DFT results

We ran PBE0@PBE on a two-dimensional crystal of GaSBr and found that its electron affinity is 4.21 eV.
When SnSi4C5 in R3m (+1% biaxial strain in the (0001) plane) is calculated with SevenNet-l3i5 (machine-learned potential), the V/N is 11.8 Å³/atom.
We ran PBE on CuTi in P-6m2, no. 187 and found that its heat of formation is 0.10 eV per atom. Measurements on CuTi (P4/nmm) find a formation enthalpy of -19.2 kJ/mol (powder, high-temperature calorimetry).
When ordered Ta3Ge0.5Si0.5 in Pm-3, no. 200 is calculated with MACE-MPA-0 (machine-learned potential), the lowest zone-centre optic mode frequency (negative when imaginary) is 83.01 cm⁻¹.
We ran LDA on rutile tin dioxide and found that its heat of formation is -2.04 eV per atom. In the lab, it shows a formation enthalpy of -138.8 kcal/mol (rutile).
We ran LDA on ordered Cd0.5Zn0.5Te in P3m1, no. 156 and found that its V/N is 30.1 Å³/atom.
We ran PET-MAD-S 1.6 (machine-learned potential) on Ba2Au2CS in P-6m2 and found that its V/N is 23.8 Å³/atom.
When L12 Ni3Pt in Pm-3m, no. 221 is calculated with TPSS, the DOS within ~0.2 eV of E_F is 1.476 states/eV per atom, the mean Fermi velocity ⟨v_F⟩ is 2.658 10⁵ m/s, the spin polarization near the Fermi level is -66.78 % and the maximum local spin moment is 0.731 Bohr magnetons.
When Zn5CdS6 in Cm, no. 8 is calculated with PBE, the V/N is 21.1 Å³/atom.
When a two-dimensional crystal of SnSSe is calculated with PBE (remark: doubtful), the electron affinity is 5.83 eV.
We ran PBEsol on La4Mn3FeSi4 in I-42m and found that its V/N is 19.6 Å³/atom.
When hcp Mg in P63/mmc is calculated with PBE (remark: without LO-TO splitting), the highest-frequency Γ mode without LO–TO splitting is 265 cm⁻¹. Measurements on it find a highest zone-centre phonon of 7.23 THz, or 241 cm⁻¹ (hcp, 290 K, Γ3+ mode, from force-constant fit to measured phonon data).
We ran PBEsol on ordered Sn0.5Ge0.5 in C2/m, no. 12 (+1.5% (001) biaxial strain) and found that its longest Sn bond length in the first coordination shell is 3.645 Å and its strain along the (001) plane normal is -1.026 %.
When W2TiGeSi5 in I4mm (+1% biaxial strain in the (001) plane) is calculated with PET-MAD-S 1.6 (machine-learned potential), the strain energy per atom is 3.283 meV/atom and the avg. in-plane stress (+ = tension) is 3.694 GPa.
When TaTiGeSi3 in C222, no. 21 is calculated with PBE, the DOS within ~0.4 eV of E_F is 0.287 states/eV per atom.
When ordered PbZr0.5Ti0.5O3 in Pmm2, no. 25 (-1% (010) biaxial strain) is calculated with LDA, the calculated E_gap is 2.18 eV.